Simulation summary

[LDA] trigonal NbMo₂ (P3̄m1): mean atomic volume = 15.7 Å3/atom
[PET-OMAD-S (machine-learned potential)] ScInN2 (R3m): elastic modulus C44 = 35.07 GPa, Poisson's ratio νH in the Hill approximation = 0.349, aggregate compressional wave velocity VP = 6.128 km/s, aggregate shear-wave velocity VS = 2.949 km/s, elastic-constant Debye temperature TD = 401.8 K
[PBE] trigonal TaMoCS (P3m1): density of states N(E) averaged over approximately EF ± 0.2 eV = 0.434 states/eV per atom, mean magnitude of the group velocity on the Fermi surface = 5.201 10⁵ m/s
[PBEsol] rock-salt CaS (Fm-3m): mh* (harmonic average over directions) = 0.473 m_e, VRH shear modulus G = 42.14 GPa, Hill Young's modulus EH = 103.0 GPa, elastic modulus C11 = 139.2 GPa, elastic modulus C12 = 23.12 GPa
[PBEsol] rhombohedral InBPSb (R3m), (0001) in-plane biaxial strain of -1.5%: VRH shear modulus G = 47.89 GPa, Hill Young's modulus EH = 120.9 GPa, elastic modulus C11 = 155.2 GPa, elastic modulus C12 = 48.54 GPa, elastic modulus C13 = 40.78 GPa
[PBEsol] antifluorite Li2Se (Fm-3m), +0.8% uniaxial strain along [001]: K0 = 35 GPa
[PBEsol] tetragonal Sb₂GaP₂As (I4̄m2), in the In₂GaP₂As lattice: mean NN distance = 2.454 Å, average nearest-neighbor distance at the 4-coordinate Sb site = 2.634 Å
[r2SCAN] Rb (Im-3m), at 6 GPa: density of states N(E) averaged over approximately EF ± 0.2 eV = 0.920 states/eV per atom, mean magnitude of the group velocity on the Fermi surface = 5.705 10⁵ m/s, Drude ħω_p (rms average over x, y and z) = 4.196 eV, bulk resistivity × MFP, directional mean = 16.91 10⁻¹⁶ Ω m²; vs measured: Rb (Im-3m) at ambient pressure: plasma energy 3.65 eV (from optical plasma edge, core polarisation neglected)
[PET-OMat-S (machine-learned potential)] rhombohedral Ca₂PI (R3̄m), external pressure of 2 GPa: mean atomic volume = 28.4 Å3/atom; vs measured: Ca2PI (R-3m) at ambient pressure: volume 29.75 Å³/atom (diffraction)
[WC] cubic ordered Cd₀.₅Zn₀.₅ (Fd3̄m): density of states N(E) averaged over approximately EF ± 0.2 eV = 0.361 states/eV per atom, mean magnitude of the group velocity on the Fermi surface = 15.32 10⁵ m/s
[PBEsol] cubic TiVRu₂ (Fm3̄m): mean atomic volume = 13.6 Å3/atom
[Stillinger-Weber (force field)] wurtzite ZnS, ε_[0001] = +2.4%, uniaxial: strain energy = 2.152 meV atom⁻¹, uniaxial stress (+ tensile, − compressive) = 1.494 GPa
[r2SCAN] trigonal NiCuGa (P3m1): lowest zone-center optical phonon frequency (negative if imaginary) = 105.2 cm^-1
[PBE] δ-Al3Ni2 (P-3m1), at 6 GPa: density of states N(E) averaged over approximately EF ± 0.2 eV = 0.263 states/eV per atom
[MACE-MPA-0 (machine-learned potential)] ZrMoN2 (P-6m2) (remark: doubtful: it relaxed to a cell whose proportions differ from the given one's by over 8%): enthalpy of formation = -0.87 eV atom⁻¹
[MACE-MPA-0 (machine-learned potential)] hexagonal Zr₂RuC (P6₃/mmc): VRH shear modulus G = 57.21 GPa, Hill Young's modulus EH = 152.0 GPa, elastic modulus C11 = 239.9 GPa, elastic modulus C12 = 97.83 GPa, elastic modulus C13 = 93.32 GPa, elastic modulus C33 = 282.8 GPa